DFT results

Q: What does r2SCAN+rVV10 give for CdSb₄Te₄ in P3̄m1, no. 164?
A: The bulk modulus K is 33 GPa.

Q: What does G0W0 from r2SCAN give for rutile germanium dioxide?
A: The lowest direct QP gap from one-shot GW starting from r2SCAN is 4.50 eV and the energy of the minimum direct gap above Eg in r²SCAN-based G₀W₀ is 0.00 eV.
Experimentally, GeO2 (P42/mnm) has a band gap of 4.68 eV (rutile).

Task: estimate the r2SCAN+U result for MnO₂ (manganese dioxide) in Pbcn, no. 60.
Answer: highest magnetic moment on any atom 2.56 μB, magnetization 0.00 T and energetic preference for ferromagnetism over the lowest-lying alternative ordering -20 meV per magnetic atom
Measurements on MnO2 (P42/mnm) find an ordered moment of 2.34 μB (for Mn).

Q: What does DFT (r2SCAN) give for Li₂CaC₄ in Pnma, no. 62?
A: The density is 1.85 g cm⁻³, the formation energy with respect to competing phases is 122 meV/atom and the E_coh is 5.14 eV atom⁻¹.

Task: estimate the DFT (r2SCAN) result for HoFeC₂ in Amm2, no. 38 (remark: 4f moments left out).
Answer: highest magnetic moment on any atom 1.65 μB, magnetization 0.00 T, magnitude of the spin polarization at the Fermi level 0.00 % and energetic preference for ferromagnetism over the lowest-lying alternative ordering -11 meV per magnetic atom

Q: What does r2SCAN+rVV10 give for Tl₂UO₆ in P321, no. 150?
A: The density is 9.51 g cm⁻³, the formation energy with respect to competing phases is 70 meV/atom and the E_coh is 4.93 eV atom⁻¹.

Q: What does DFT (r2SCAN) give for BaCaS₂ in P3̄m1, no. 164?
A: The density is 3.60 g cm⁻³, the formation energy with respect to competing phases is 58 meV/atom and the E_coh is 4.89 eV atom⁻¹.

Q: What does DFT (r2SCAN) give for Cu₂OsRe₃S₈ in I4̄2m, no. 121?
A: The magnetic moment is 0.00 μ_B/atom.